Simulation summary

r²SCAN predicts that Al2 In1 Sb3 in Cc, no. 9 has a clamped-ion permittivity ε∞ computed with the r2SCAN functional of 11.30. r²SCAN predicts that B2 O4 Zn1 in I-4, no. 82 has a clamped-ion permittivity ε∞ computed with the r2SCAN functional of 3.16. r²SCAN predicts that Mg1 Ru1 S2 in P-3m1, no. 164 has a clamped-ion permittivity ε∞ computed with the r2SCAN functional of 12.06. r²SCAN gives F5 Y1 Zn1 in C2/c, no. 15 a clamped-ion permittivity ε∞ computed with the r2SCAN functional of 2.21. r²SCAN predicts that Al2 Cu1 Li1 S4 in P21, no. 4 has a clamped-ion permittivity ε∞ computed with the r2SCAN functional of 4.95. r²SCAN gives As2 O6 Sr1 in P-31m, no. 162 a clamped-ion permittivity ε∞ computed with the r2SCAN functional of 3.26. r²SCAN gives ordered Hf0.5Zr0.5Ru2Si in P4/mmm, no. 123 a clamped-ion permittivity ε∞ computed with the r2SCAN functional of 26.96. r²SCAN predicts that Ac2 Al2 Ba1 O9 Ti1 in P3m1, no. 156 has a clamped-ion permittivity ε∞ computed with the r2SCAN functional of 4.56. r²SCAN predicts that ZrS3 in P21/m has a clamped-ion permittivity ε∞ computed with the r2SCAN functional of 6.98. r²SCAN gives Ba3 Li4 N6 Si2 in C2/m, no. 12 a clamped-ion permittivity ε∞ computed with the r2SCAN functional of 5.41. r²SCAN gives Lu1 Na1 P2 S6 in C2, no. 5 a clamped-ion permittivity ε∞ computed with the r2SCAN functional of 4.71. r²SCAN gives ordered Ga0.25Al0.75GeAsO6 in P-3, no. 147 a clamped-ion permittivity ε∞ computed with the r2SCAN functional of 3.75. r²SCAN gives Cl4 Re1 Se1 Te1 in I-4, no. 82 a clamped-ion permittivity ε∞ computed with the r2SCAN functional of 4.30. r²SCAN gives Ru2 Sn1 Ta2 Te1 in I-42d, no. 122 a clamped-ion permittivity ε∞ computed with the r2SCAN functional of 18.29. r²SCAN predicts that K1 Na1 Te1 in Pnma, no. 62 has a clamped-ion permittivity ε∞ computed with the r2SCAN functional of 4.00. r²SCAN gives chalcopyrite ZnSiN2 a clamped-ion permittivity ε∞ computed with the r2SCAN functional of 4.85. r²SCAN predicts that Ca1 N2 Si1 in I-42d, no. 122 has a clamped-ion permittivity ε∞ computed with the r2SCAN functional of 4.64. r²SCAN gives Al4 Ca1 O7 in Cmcm, no. 63 a clamped-ion permittivity ε∞ computed with the r2SCAN functional of 3.19. r²SCAN gives Al4 Cu5 Li1 Mg3 Se16 Zn4 in P1, no. 1 a clamped-ion permittivity ε∞ computed with the r2SCAN functional of 6.34. r²SCAN gives In2 Se4 Zn1 in Fd-3m, no. 227 a clamped-ion permittivity ε∞ computed with the r2SCAN functional of 8.23. Experimentally, In2 Se4 Zn1 (I-4) has an electronic permittivity of 6.84 (film, nanostructure, transmittance and reflectance). r²SCAN predicts that Ag1 Cd2 S2 Se2 Tl1 in Fmm2, no. 42 has a clamped-ion permittivity ε∞ computed with the r2SCAN functional of 8.80. r²SCAN gives Ge1 O6 Si2 in C2, no. 5 a clamped-ion permittivity ε∞ computed with the r2SCAN functional of 2.55. r²SCAN predicts that Al4 Hf1 S8 in P2/m, no. 10 has a clamped-ion permittivity ε∞ computed with the r2SCAN functional of 5.20. r²SCAN gives Cl4 S1 Sc4 Se3 in P2/c, no. 13 a clamped-ion permittivity ε∞ computed with the r2SCAN functional of 5.37.